First-principles data

* defect chalcopyrite ZnGa2S4 (I-4), on the r2SCAN structure: r²SCANh calculated band gap 3.57 eV
* Ag2 Cs2 S4 Ti1 (P42/mcm), on the r2SCAN+rVV10 structure: r²SCAN+rVV10's gap plus its shift to 300 K, by r²SCAN's harmonic phonons, and in part a learned potential's expansion of a structure that it relaxed and DFT didn't calculated band gap 1.58 eV; vs measured: band gap 2.44 eV (optical absorption)
* CuNb3O8 (P21/c), on the r2SCAN structure: an optimally tuned hybrid with spin-orbit coupling calculated band gap 1.98 eV; vs measured: band gap 1.27 eV (powder, optical absorption edge)
* B1 In2 O12 P3 (P63/m), on the r2SCAN structure: HSE06 calculated band gap 6.06 eV
* Ba3 O15 Sr2 Ti5 (C2/m), on the r2SCAN structure: CAM-B3LYP calculated band gap 6.32 eV; vs measured: Ba0.6Sr0.4TiO3 (alloy, Pm-3m): optical gap 3.1 eV (ceramic, UV-vis absorption)
* OsO4 (C2/c): r²SCAN+rVV10, corrected for spin-orbit coupling calculated band gap 3.60 eV
* inverse perovskite LiBaF3: B3LYP calculated band gap 9.07 eV; vs measured: optical gap 10.08 eV (single crystal, VUV absorption edge)
* Bi2 Br9 Cs3 (P-3m1): revTPSS calculated band gap 2.76 eV; vs measured: optical gap 2.62 eV (powder, absorption edge)
* NaAsS2 (P21/c): HSE06 calculated band gap 2.02 eV; vs measured: band gap 2.23 eV
* pyrochlore La2Hf2O7: B3LYP calculated band gap 6.32 eV; vs measured: La2Hf2O7 (Fd-3m): band gap 5.6 eV (film, photoconductivity)
* rocksalt RbF: r²SCAN+rVV10 calculated band gap 6.35 eV; vs measured: band gap 10.3 eV
* HoCoO3 (Pnma), on the r2SCAN+U structure: PBE0 (remark: 4f levels left out) calculated band gap 3.95 eV